At the optB88-vdW level, cubic scandium oxide shows a ΔHf of -3.87 eV atom⁻¹. As measured, it has a formation enthalpy of -3.9563 eV/atom (Mn2O3 type, 298 K).

At the GGA-PBE level, Nb2AlC MAX phase (P63/mmc) shows a ΔHf of -0.54 eV atom⁻¹.

According to optB88-vdW, rock-salt TiN (Fm-3m) has a ΔHf of -1.95 eV atom⁻¹. Experiment gives TiN (Fm-3m) a formation enthalpy of -338 kJ/mol (rock-salt (B1), 293 K).

According to r2SCAN+D4, tetragonal silver indium telluride (AgInTe2) (I-42d) has a ΔHf of -0.35 eV atom⁻¹. In the lab, it shows a formation enthalpy of -123 kJ/mol.

According to BEEF-vdW, skutterudite LaRu4Sb12 has a ΔHf of -0.30 eV atom⁻¹.

At the r²SCAN level, CsLu7S11 (Cmce) shows a ΔHf of -2.30 eV atom⁻¹.

At the MS2 level, beta-germanium disulfide (P2_1/c) shows a ΔHf of -0.42 eV atom⁻¹. Experimentally, it has a formation enthalpy of -125 kJ/mol (at 298 K, by fluorine bomb calorimetry).

According to r2SCAN+rVV10, orthorhombic calcium tantalum oxynitride (CaTaO2N) (Pmc2_1) has a ΔHf of -2.73 eV atom⁻¹.

At the HSEsol level, YCl3 (C2/m) shows a ΔHf of -2.52 eV atom⁻¹. In experiments on it, the formation enthalpy is -1000 kJ/mol (single crystal, 298 K).

According to PBE+D3, mullite-type AlBO4Pb has a ΔHf of -2.35 eV atom⁻¹.

At the r²SCAN level, α-BeCl2 (Ibam) shows a ΔHf of -1.64 eV atom⁻¹. In experiments on BeCl2 (Ibam), the formation enthalpy is -494 kJ/mol (SiS2 type).

According to BLYP, scheelite lithium lutetium fluoride has a ΔHf of -3.84 eV atom⁻¹.

According to vdW-DF3-opt2, NiCr2O4 (Fd-3m) has a ΔHf of -1.76 eV atom⁻¹. As measured, it has a formation enthalpy of -1375.7 kJ/mol, or -2.0369 eV/atom (cubic, 298 K).

According to r2SCAN+D4, B2 HfRu (Pm-3m) has a ΔHf of -0.85 eV atom⁻¹. In experiments on it, the formation enthalpy is -183.6 kJ/mol (calorimetry).

At the GGA-PBEsol level, cubic IrSn2 (Fm-3m) shows a ΔHf of -0.29 eV atom⁻¹.

At the MS2 level, tetragonal copper zinc germanium selenide (Cu2ZnGeSe4) (I-4) shows a ΔHf of -0.31 eV atom⁻¹.

According to HSE06+D3, cubic potassium iodide (KI) (Fm-3m) has a ΔHf of -1.67 eV atom⁻¹. When it is measured, the formation enthalpy is -327.9 kJ/mol, or -1.699 eV/atom (compiled standard enthalpy).

At the SCAN level, AlB2-type ZrB2 (P6/mmm) shows a ΔHf of -1.04 eV atom⁻¹. In the lab, it shows a formation enthalpy of -322.6 kJ/mol (single crystal, 298.15 K, recommended value).

According to r2SCAN, corrected for spin-orbit coupling, tetragonal sodium thioantimonate has a ΔHf of -0.94 eV atom⁻¹.

At the revPBE+D3 level, chalcopyrite silver aluminum selenide (I-42d) shows a ΔHf of -0.50 eV atom⁻¹.

According to r2SCANh, alpha-FeP4 (P21/c) has a ΔHf of -0.30 eV atom⁻¹.

At the RPBE level, ceria (CeO2) (Fm-3m) shows a ΔHf of -3.25 eV atom⁻¹. As measured, it has a formation enthalpy of -1088.7 kJ/mol (298 K).

At the r2SCAN+rVV10 level, orthorhombic CsHgSe3Y (Cmcm) shows a ΔHf of -1.47 eV atom⁻¹.

According to r2SCAN+rVV10, BaSO4 (Pnma) has a ΔHf of -2.52 eV atom⁻¹. In the lab, BaSO4 (Pnma) shows a formation enthalpy of -1465 kJ/mol (barite, 298 K).

At the r2SCAN+D3 level, hexagonal Si3Y5 (P6_3/mcm) shows a ΔHf of -0.81 eV atom⁻¹.

At the revTPSS level, Ru2TiSi (Fm-3m) shows a ΔHf of -0.96 eV atom⁻¹.

According to GGA-PBEsol, alpha-zirconium monosilicide (Pnma) has a ΔHf of -1.03 eV atom⁻¹. In the lab, it shows a formation enthalpy of -37 kcal/mol (FeB type, 298 K).

According to GGA-PBE, filled skutterudite CeFe4P12 (Im-3) has a ΔHf of -0.69 eV atom⁻¹.

At the revPBE level, spinel cadmium chromium sulfide shows a ΔHf of -0.69 eV atom⁻¹.

At the SCAN level, cotunnite-type barium hydride shows a ΔHf of -0.64 eV atom⁻¹. In the lab, it shows a formation enthalpy of -178.7 kJ/mol, or -0.6174 eV/atom (single crystal, 298 K).

At the PET-OMat (a learned potential that was trained on PBE), at its own relaxed structure and not DFT's level, tetragonal lithium tetraborate (Li2B4O7) (I4_1cd) shows a ΔHf of -2.43 eV atom⁻¹. Experimentally, it has a formation enthalpy of -804 kcal/mol (298 K).

According to r2SCAN0, TmAu3 (Pmmn) has a ΔHf of -0.77 eV atom⁻¹.